Calculated properties

monoclinic FeZnSSe (space group Cm, monoclinic) (biaxially strained by +0.8% in the (001) plane) was studied in PBE, where its lattice constant a equals 6.763 Å, its cell parameter along the b axis equals 3.958 Å, its lattice parameter c equals 6.706 Å, its calculated density equals 4.541 g cm⁻³, its mean nearest-neighbour (NN) spacing equals 2.361 Å and its d_min(S–first shell) equals 2.315 Å.
Within PBEsol, tetragonal HfCoNiSi₂ (space group I-4m2, tetragonal) (-0.5% axial strain in the [110] direction) is found to have a lattice constant a of 3.678 Å, a lattice parameter c of 9.659 Å, a calculated density of 8.956 g cm⁻³, a mean nearest-neighbour (NN) spacing of 2.354 Å, a d_min(Hf–first shell) of 2.837 Å and a longest Hf–X distance (X = first-shell neighbor) of 3.035 Å.
monoclinic ScCu₂AlO₄ (space group C2/m, monoclinic) (biaxially strained by +1% in the (001) plane) was studied in PBEsol, where its lattice constant a equals 11.53 Å, its cell parameter along the b axis equals 3.056 Å, its lattice parameter c equals 5.263 Å, its calculated density equals 4.781 g cm⁻³, its mean nearest-neighbour (NN) spacing equals 1.883 Å and its d_min(Al–first shell) equals 1.904 Å.
Within PBEsol, hexagonal Y₂InGaO₆ (space group P-6m2, hexagonal) (-1% axial strain in the [1-100] direction) is found to have a lattice constant a of 3.566 Å, a lattice parameter c of 11.85 Å, a calculated density of 5.793 g cm⁻³, a mean nearest-neighbour (NN) spacing of 2.056 Å, a d_min(Y–first shell) of 2.266 Å and a longest Y–X distance (X = first-shell neighbor) of 2.296 Å.
CoFe (space group Cmmm) (at 2 GPa) was studied in PBEsol, where its lattice constant a equals 2.769 Å, its cell parameter along the b axis equals 3.967 Å, its lattice parameter c equals 3.928 Å, its calculated density equals 8.836 g cm⁻³, its mean nearest-neighbour (NN) spacing equals 2.403 Å and its d_min(Fe–first shell) equals 2.403 Å. In the lab, CoFe (phase not stated) at ambient pressure shows a density of 8031 kg/m³.
trigonal PbZnSSe (space group P3m1, trigonal) (-1.5% axial strain in the [0001] direction) was studied in rev-vdW-DF2, where its lattice constant a equals 3.931 Å, its lattice parameter c equals 7.211 Å, its calculated density equals 6.602 g cm⁻³, its mean nearest-neighbour (NN) spacing equals 2.623 Å, its d_min(Se–first shell) equals 2.854 Å and its longest Se–X distance (X = first-shell neighbor) equals 3.093 Å.
Within LDA, Ag2Se (space group Pn-3m) (at 1.5 GPa) is found to have a lattice constant a of 5.469 Å, a calculated density of 5.982 g cm⁻³, a mean nearest-neighbour (NN) spacing of 2.368 Å, a d_min(Ag–first shell) of 2.368 Å, a longest Ag–X distance (X = first-shell neighbor) of 2.368 Å and a relative change in volume ΔV/V_0 of -2.677 %. As measured, Ag2Se (P212121) at ambient pressure has a density of 8 g/cm³.
Within rev-vdW-DF2, tetragonal zinc monoxide (space group P4/mmm, tetragonal) (biaxially strained by -3% in the (001) plane) is found to have a lattice constant a of 2.755 Å, a calculated density of 5.014 g cm⁻³, a mean nearest-neighbour (NN) spacing of 1.948 Å, a d_min(O–first shell) of 1.948 Å and a longest O–X distance (X = first-shell neighbor) of 1.948 Å. Experiment gives unstrained ZnO (phase not stated) a density of 5.68 g/cm³ (single crystal, hexagonal, class 6mm).
monoclinic Sn₃GeSi₂N₈ (space group Pm, monoclinic) (biaxially strained by -1.2% in the (001) plane) was studied in PBEsol, where its lattice constant a equals 8.134 Å, its cell parameter along the b axis equals 3.138 Å, its lattice parameter c equals 8.290 Å, its calculated density equals 5.356 g cm⁻³, its mean nearest-neighbour (NN) spacing equals 1.839 Å and its d_min(Sn–first shell) equals 1.986 Å.
tetragonal Fe₂Co₃Ni₃ (space group P-4m2, tetragonal) was studied in PBEsol, where its lattice constant a equals 3.504 Å, its lattice parameter c equals 6.883 Å, its calculated density equals 9.126 g cm⁻³, its mean nearest-neighbour (NN) spacing equals 2.449 Å, its d_min(Co–first shell) equals 2.448 Å and its longest Co–X distance (X = first-shell neighbor) equals 2.478 Å.
Within r2SCAN+D3(BJ), CdCl2 (space group R-3m) (+1.5% biaxial strain in the (0001) plane) is found to have a lattice constant a of 3.899 Å, a lattice parameter c of 17.11 Å, a calculated density of 4.053 g cm⁻³, a mean nearest-neighbour (NN) spacing of 2.653 Å, a d_min(Cl–first shell) of 2.653 Å and a longest Cl–X distance (X = first-shell neighbor) of 2.653 Å. Experiment gives unstrained CdCl2 (CdCl2 type, R-3m) a = 3.854 Å. Experiment gives unstrained CdCl2 (hexagonal, R-3m) a density of 4.05 g/cm³.
tetragonal TaW₂ (space group I4/mmm, tetragonal) was studied in PBEsol, where its lattice constant a equals 3.183 Å, its lattice parameter c equals 9.597 Å, its calculated density equals 18.74 g cm⁻³ and its mean nearest-neighbour (NN) spacing equals 2.742 Å.
A free-standing 2D crystal of WMoS₄ (uniaxial ΔL/L_0 = +2% along the in-plane direction orthogonal to a shortest lattice vector) was studied in r2SCAN, where its lattice constant a equals 3.169 Å, its cell parameter along the b axis equals 5.627 Å, its mean nearest-neighbour (NN) spacing equals 2.408 Å, its geometric thickness (center to center of the outermost atoms) equals 3.097 Å, its d_min(S–first shell) equals 2.407 Å and its longest S–X distance (X = first-shell neighbor) equals 2.434 Å.
Within PBEsol, rhombohedral Sc₆InN₇ (space group R-3m, rhombohedral) (biaxially strained by +1.5% in the (0001) plane) is found to have a lattice constant a of 3.236 Å, a lattice parameter c of 53.95 Å, a calculated density of 4.914 g cm⁻³, a mean nearest-neighbour (NN) spacing of 2.259 Å, a d_min(N–first shell) of 2.236 Å and a longest N–X distance (X = first-shell neighbor) of 2.314 Å.
A sheet of FeCoO4 was studied in PBEsol, where its lattice constant a equals 2.789 Å, its cell parameter along the b axis equals 4.823 Å, its mean nearest-neighbour (NN) spacing equals 1.867 Å and its geometric thickness (center to center of the outermost atoms) equals 1.938 Å.
Within r2SCAN+rVV10, monoclinic Ge₄SSeTe₂ (space group Pm, monoclinic) (biaxially strained by -1.6% in the (001) plane) is found to have a lattice constant a of 4.565 Å, a cell parameter along the b axis of 3.865 Å, a lattice parameter c of 11.24 Å, a calculated density of 5.500 g cm⁻³, a mean nearest-neighbour (NN) spacing of 2.585 Å and a d_min(Te–first shell) of 2.709 Å.
Within PBEsol, orthorhombic K₂CoSe₂ (space group Ibam, orthorhombic) (ferromagnetic configuration) is found to have a lattice constant a of 6.892 Å, a cell parameter along the b axis of 13.04 Å, a lattice parameter c of 6.089 Å, a calculated density of 3.582 g cm⁻³ and a mean nearest-neighbour (NN) spacing of 2.732 Å.
Within PBEsol, cubic Hf₄Co₇Ge₆ (space group Im-3m, cubic) is found to have a lattice constant a of 7.747 Å, a calculated density of 11.16 g cm⁻³, a mean nearest-neighbour (NN) spacing of 2.481 Å, a d_min(Co–first shell) of 2.397 Å and a longest Co–X distance (X = first-shell neighbor) of 2.461 Å.
GdFe2Ga9 (space group P6/mmm) was studied in PBE+U, where its lattice constant a equals 8.035 Å and its lattice parameter c equals 3.678 Å.
InGaAlP3 (space group Cm) (-0.5% uniaxial strain along [010]) was studied in PBEsol, where its lattice constant a equals 13.11 Å, its cell parameter along the b axis equals 3.929 Å, its lattice parameter c equals 5.610 Å, its calculated density equals 3.869 g cm⁻³, its mean nearest-neighbour (NN) spacing equals 2.384 Å and its d_min(In–first shell) equals 2.515 Å.
monoclinic Al₂PAs (space group Cm, monoclinic) (P = 3 GPa) was studied in PBEsol, where its lattice constant a equals 12.93 Å, its cell parameter along the b axis equals 3.902 Å, its lattice parameter c equals 6.750 Å, its calculated density equals 3.168 g cm⁻³, its mean nearest-neighbour (NN) spacing equals 2.367 Å and its d_min(As–first shell) equals 2.418 Å.
Within PBEsol, B2 MgAg (space group Pm-3m) (-1.5% biaxial strain in the (111) plane) is found to have a lattice constant a of 3.258 Å, a calculated density of 6.350 g cm⁻³, a mean nearest-neighbour (NN) spacing of 2.807 Å, a d_min(Mg–first shell) of 2.807 Å, a longest Mg–X distance (X = first-shell neighbor) of 2.862 Å and an out-of-plane strain ε_⊥ for the (111) orientation of 0.677 %. Measurements on unstrained MgAg (beta', Pm-3m) find a density of 6.07 g/cm³ (single crystal, 200 K). Measurements on unstrained MgAg (Pm-3m) find a = 3.23 Å (diffraction).
Within PBE+U, Na4Eu2SnAs4 (space group Cc) is found to have a lattice constant a of 9.834 Å, a cell parameter along the b axis of 17.02 Å, a lattice parameter c of 7.511 Å and a conventional-cell β of 91.80 deg.
Within PBEsol, trigonal Sr₂ZrPbS₆ (space group P-3m1, trigonal) (P = 4.5 GPa) is found to have a lattice constant a of 6.557 Å, a lattice parameter c of 5.906 Å, a calculated density of 5.029 g cm⁻³, a mean nearest-neighbour (NN) spacing of 2.698 Å and an average distance from the Pb site to its 6 nearest neighbors of 2.591 Å.
Within rev-vdW-DF2, hexagonal GaB₅N₃P₃ (space group P-6m2, hexagonal) is found to have a lattice constant a of 3.033 Å, a lattice parameter c of 19.93 Å, a calculated density of 2.705 g cm⁻³, a mean nearest-neighbour (NN) spacing of 1.752 Å, a d_min(Ga–first shell) of 1.751 Å and a longest Ga–X distance (X = first-shell neighbor) of 1.751 Å.
Within PBEsol, hexagonal Mn₂TeSe (space group P-6m2, hexagonal) (P = 3 GPa) is found to have a lattice constant a of 4.264 Å, a lattice parameter c of 18.21 Å, a calculated density of 5.499 g cm⁻³, a mean nearest-neighbour (NN) spacing of 2.505 Å and a mean radius of the first coordination shell around the manganese site of 2.514 Å.
Within r2SCAN, In6GaP5As2 (space group I4mm) (+2.4% biaxial strain in the (001) plane) is found to have a lattice constant a of 3.958 Å, a lattice parameter c of 38.32 Å, a calculated density of 5.883 g cm⁻³, a mean nearest-neighbour (NN) spacing of 2.658 Å, a d_min(P–first shell) of 2.485 Å and a longest P–X distance (X = first-shell neighbor) of 3.044 Å.
tetragonal K₂CdSiSe₄ (space group I-4, tetragonal) was studied in PBE, where its lattice constant a equals 7.540 Å, its lattice parameter c equals 8.773 Å, its calculated density equals 3.559 g cm⁻³ and its mean nearest-neighbour (NN) spacing equals 2.624 Å.
Within PBE, RuFeGa2 (space group P4/mmm) (at 6 GPa) is found to have a lattice constant a of 2.960 Å, a lattice parameter c of 5.840 Å, a calculated density of 9.618 g cm⁻³ and a mean nearest-neighbour (NN) spacing of 2.539 Å.
Within PBEsol, trigonal InAlSb₂ (space group P3m1, trigonal) is found to have a lattice constant a of 4.487 Å, a lattice parameter c of 21.94 Å, a calculated density of 5.017 g cm⁻³, a mean nearest-neighbour (NN) spacing of 2.713 Å and a shortest interatomic distance involving In of 2.782 Å.
Within PBE, orthorhombic Sr₂PtO₂S₂ (space group Imm2, orthorhombic) (-0.5% axial strain in the [001] direction) is found to have a lattice constant a of 4.132 Å, a cell parameter along the b axis of 4.604 Å, a lattice parameter c of 14.09 Å, a calculated density of 5.780 g cm⁻³, a mean nearest-neighbour (NN) spacing of 2.280 Å and a d_min(O–first shell) of 2.040 Å.
Within LDA, WTi3O8 (space group Cm) (-0.8% biaxial strain in the (001) plane) is found to have a lattice constant a of 9.697 Å, a cell parameter along the b axis of 3.870 Å, a lattice parameter c of 7.520 Å, a calculated density of 5.793 g cm⁻³, a mean nearest-neighbour (NN) spacing of 1.909 Å and a d_min(O–first shell) of 1.878 Å.